Simulation summary

Formula; Space group; Case; Method; Remark; E_f [eV per atom]; experiment
Nb₄S₃Se₄Te; P3m1; -; r2SCAN; doubtful: it includes the strain energy of another functional's geometry; -0.99; -
NiSi; P6₃/mmc; started as NiAs type; PBEsol; doubtful: it includes the strain energy of another functional's geometry; -0.46; NiSi (Pnma): formation enthalpy -86.3 kJ/mol
Cd₅SSe₂Te₂; Imm2; -; LDA; -; -0.47; -
TiSn₃S₄Se₄; C2/m; -; PBEsol; -; -0.54; -